## AgCrS2 (R-3m)
DFT (r2SCAN) results
E<sub>f</sub>: -0.74 eV atom⁻¹

## tetragonal Cs<sub>2</sub>Au<sub>2</sub>ICl<sub>5</sub> (I4mm, #107)
r2SCAN+rVV10 results
net magnetization: 0.00 μB per atom

## rhombohedral barium hexafluorogermanate (R-3m, #166)
DFT-PBE results
E<sub>f</sub>: -2.90 eV atom⁻¹

## tetragonal BaGa<sub>2</sub>Te<sub>4</sub> (P4/nbm, #125)
r2SCAN+rVV10 results
V/N: 34.7 Å³ per atom

## KSnCl3 (Pnma)
G0W0 with the Bethe-Salpeter equation (from r2SCAN) results
remark: estimated for the indirect exciton, with the direct one at 4.60 eV
calculated optical energy gap from BSE on top of G0W0: 4.41 eV

## trigonal BaMg<sub>2</sub>P<sub>2</sub> (P-3m1, #164)
DFT (r2SCAN) results
V/N: 25.1 Å³ per atom

## tetragonal MnFe<sub>3</sub>N (P4/mmm, #123)
DFT (r2SCAN) results
V/N: 11.2 Å³ per atom

## Ta3NbC4 (Pm-3m)
DFT (r2SCAN) results
calculated energy gap: 0.00 eV

## monoclinic strontium magnesium disilicate (P2<sub>1</sub>/c, #14)
hybrid DFT (HSE06) results
calculated energy gap: 6.28 eV
expt.: Sr2MgSi2O7 (P-421m): optical gap 7.29 eV (powder, 10 K, host exciton peak in synchrotron VUV excitation spectrum)

## trigonal K<sub>10</sub>Nb<sub>10</sub>V<sub>6</sub>O<sub>45</sub> (P-3m1, #164)
r2SCAN+rVV10 results
net magnetization: 0.00 μB per atom

## orthorhombic BaSiO<sub>2</sub>(OH)<sub>2</sub> (Fdd2, #43)
DFT-PBE results
net magnetization: 0.00 μB per atom

## monoclinic Mn<sub>3</sub>C<sub>4</sub>Sb (C2/m, #12)
r2SCAN+rVV10 results
crystallographic density D<sub>x</sub>: 4.68 g/cm^3
formation energy with respect to competing phases: 265 meV per atom
crystal binding energy relative to isolated atoms: 5.34 eV atom⁻¹
total density of states (TDOS) at E<sub>F</sub>: 0.36 per eV per atom

## orthorhombic Ta<sub>2</sub>NbWCo<sub>2</sub> (Fmm2, #42)
DFT (r2SCAN) results
V/N: 15.0 Å³ per atom

## orthorhombic Ni<sub>7</sub>O<sub>8</sub> (Cmmm, #65)
r2SCAN+U results
calculated minimum direct band gap: 0.62 eV

## Fe(SO4)F (C2/c), transition: Néel
r2SCAN+U fit to orders results
mean-field T_N from exchange constants fitted to magnetic orderings: 229 K
Weiss constant from a fit to ordered spin states: -258 K
magnon bandwidth from energy mapping: 25 meV
magnon velocity v<sub>m</sub> by energy-mapping analysis: 12.3 km s⁻¹
expt.: Curie-Weiss temperature -194 K (fitted from 200 to 300 K, from the magnetic susceptibility, on a powder)

## rhombohedral LiTcO<sub>3</sub> (R3c, #161)
DFT (r2SCAN) results
V/N: 9.8 Å³ per atom